Calculated properties

ordered MoS0.25Se1.75 (Cm, no. 8), pressurized to 1 GPa by GFN1-xTB (tight binding) -> conduction-band effective mass 0.93 m0
Hf3ZrSi4S4 (I4mm, no. 107) by DFT-PBE -> a-axis length 4.993 Å, length of lattice vector c 16.24 Å, mass density 7.114 g/cm³, mean nearest-neighbor separation 2.603 Å, minimum first-shell distance around S 2.653 Å, longest S bond length in the first coordination shell 3.177 Å
IrRhCo2 (R-3m, no. 166) by revTPSS (remark: doubtful: it includes the strain energy of another functional's geometry) -> E_form 0.08 eV atom⁻¹
Zr2NbV2Re (C2/m, no. 12), biaxial ε_∥ = +1.5%, (010) plane by PET-MAD-S 1.6 (machine-learned potential) -> mean atomic volume 18.0 Å³/atom
TaMoSe4 (P-3m1, no. 164), biaxial ε_∥ = +1.5%, (0001) plane by r2SCAN+rVV10 (remark: doubtful) -> electronic density of states near the Fermi level (within about 0.4 eV) 0.334 states/eV per atom
ordered Ga0.2Al0.8As (R3m, no. 160) by DFT-PBEsol -> mean atomic volume 22.9 Å³/atom
TiVGe4 (F222) by DFT-PBEsol -> E_form -0.38 eV atom⁻¹
Cu2GaScO4 (P-3m1, no. 164) by DFT-PBEsol -> mean atomic volume 11.8 Å³/atom
Pb3ZrTi2O9 (P4mm, no. 99) by DFT-PBE -> directionally averaged hole effective mass (harmonic mean) 0.622 m0
BaCaTi2O6 (Imm2, no. 44), biaxial ε_∥ = -2%, (001) plane by DFT-PBEsol -> a-axis length 5.448 Å, unit-cell parameter b 7.646 Å, length of lattice vector c 5.737 Å, mass density 5.130 g/cm³, mean nearest-neighbor separation 2.002 Å, minimum first-shell distance around O 1.852 Å
In6GaAlN8 (P3m1, no. 156), -3% uniaxial deformation along [0001] by DFT-PBEsol -> directionally averaged hole effective mass (harmonic mean) 0.174 m0, elastic strain energy 8.431 meV per atom, σ_uniaxial (tensile > 0) -6.040 GPa
ordered Si0.5Ge0.5 (Ama2, no. 40), -0.8% uniaxial deformation along [100] by DFT-PBEsol -> elastic strain energy 0.637 meV per atom, σ_uniaxial (tensile > 0) -1.163 GPa
ordered Bi2Se0.5Te2.5, two-dimensional (2D) nanosheet, uniaxial strain of +2% parallel to the shortest primitive vector, no Poisson relaxation by DFT-PBE -> theoretical band gap E_g 0.85 eV
CdZnSeTe (P3m1, no. 156), biaxial ε_∥ = +1.5%, (11-20) plane by DFT (LDA) -> conduction-band effective mass 0.07 m0
Ti3SiSe8 (C2/m, no. 12) by PET-MAD-S 1.6 (machine-learned potential) -> mean atomic volume 21.7 Å³/atom
Cr2AlTaSe6 (R3) by DFT-PBE (remark: doubtful: it includes the strain energy of another functional's geometry) -> E_form -0.60 eV atom⁻¹
PtRhCo2 (P2/m, no. 10) by DFT-r2SCAN -> electronic density of states near the Fermi level (within about 0.2 eV) 0.811 states/eV per atom, mean Fermi velocity ⟨v_F⟩ 3.946 10⁵ m/s, spin polarisation of the electronic states near the Fermi level -56.44 %, maximum local spin moment 2.133 μB
zinc-blende CdS (F-43m, no. 216) by PBE+SOC -> theoretical band gap E_g 1.13 eV [lab value: band gap = 2.42 eV (sphalerite, 298 K)]
TiTa3 (R-3m, no. 166), at the lattice parameters of TiMo3 by PW91 -> theoretical band gap E_g 0.00 eV
Al2AsSb (P-4m2), on the lattice of Ga2AsSb by PBE0 -> theoretical band gap E_g 2.57 eV
NiAs-type BaO (P63/mmc, no. 194), -0.8% uniaxial deformation along [1-100] by rigid-ion Morse (force field) -> mean atomic volume 20.8 Å³/atom
Al3As2Sb (P3m1, no. 156), biaxial ε_∥ = +0.5%, (0001) plane by DFT-PBEsol -> directionally averaged hole effective mass (harmonic mean) 0.269 m0, elastic strain energy 0.510 meV per atom, average of the two in-plane principal stresses (tension taken as positive) 0.692 GPa
ordered Si0.75Sn0.25 (Cm, no. 8), at the lattice parameters of Ga3Sn by MACE-MPA-0 (machine-learned potential) -> lowest optical-branch frequency at the BZ center (negative for an imaginary mode) 74.47 cm⁻¹
HfZrN (Pm), +0.75% biaxial strain in the (001) plane by PET-OMat-S (machine-learned potential) -> mean atomic volume 16.0 Å³/atom
MnFe3PdNi3 (P4mm, no. 99), -0.5% uniaxial deformation along [110] by DFT-PBE -> mean atomic volume 12.2 Å³/atom
Ni2VSb (Fm-3m) by DFT-r2SCAN -> theoretical band gap E_g 0.00 eV
MnPd2Sb (Fm-3m), on the lattice of MnCo2Sb by PBE+D2 -> electronic density of states near the Fermi level (within about 0.2 eV) 0.425 states/eV per atom, mean Fermi velocity ⟨v_F⟩ 5.831 10⁵ m/s, spin polarisation of the electronic states near the Fermi level -13.18 %, maximum local spin moment 3.552 μB
rock-salt RbH (Fm-3m) by DFT-r2SCAN (remark: without LO-TO splitting) -> highest optical phonon frequency at Γ 442 cm⁻¹
GeSi2O6 (C222, no. 21), +0.8% uniaxial deformation along [100] by MACE-MPA-0 (machine-learned potential) -> elastic strain energy 0.374 meV per atom, σ_uniaxial (tensile > 0) 1.016 GPa
Li2MgMn3O8 (R-3m, no. 166), biaxial ε_∥ = -2.4%, (0001) plane by DFT-PBE -> theoretical band gap E_g 0.81 eV
V3Te2Se (P-6m2, no. 187) by DFT-PBE (remark: doubtful: it includes the strain energy of another functional's geometry) -> E_form -0.04 eV atom⁻¹
CoB (Pnma, no. 62) by DFT-PBEsol -> mean atomic volume 7.5 Å³/atom [lab value: volume = 7.86 Å³/atom (diffraction)]